DFT results

1. C4Cl3CoO4Si [R3]: MGGAC calculated band gap 4.29 eV
2. Pt3Rb2S4 [Fmmm], -2% biaxial strain in the (001) plane: DFT-PBEsol longest distance from Rb to its first shell of neighbours 4.574 Å, strain normal to the (001) plane 2.209 %
3. Al3GaP3Sb [R3m]: DFT-PBEsol lowest optical phonon at the zone centre (negative if imaginary) 86.18 cm⁻¹
4. ScGe2SbTe5 [P3m1], at 3 GPa: rev-vdW-DF2 volume 27.5 Å³/atom
5. AlGaInN3 [I4mm]: PET-MAD-S 1.6 (machine-learned potential) energy of formation -0.42 eV/atom
6. Al4Cu3La2Mg [P-4m2]: DFT-r2SCAN (remark: doubtful) density of states within about 0.2 eV of the Fermi level 0.628 states/eV per atom
7. Sb2Se2Te [R3m]: PET-OMAD-S+D3(BJ) (machine-learned potential) volume 26.4 Å³/atom; vs experimental value: volume = 28.79 Å³/atom (diffraction)
8. TiCuSrH6 [F-43m]: DFT-PBEsol energy of formation -0.04 eV/atom
9. Co3Sn2AgIn2 [R3m], on the lattice of Co3Ni2AgIn2: DFT-HSE06 calculated band gap 0.00 eV
10. Co10NiPtAl4 [Imm2]: EAM (force field) volume 12.4 Å³/atom
11. ordered NiSe1.5S0.5 [C2/m], C2/m order with 42% unlike pairs: r²SCAN+D3(BJ) volume 17.2 Å³/atom
12. Sn3ZrSe8 [P-3m1]: rev-vdW-DF2 energy of formation -0.55 eV/atom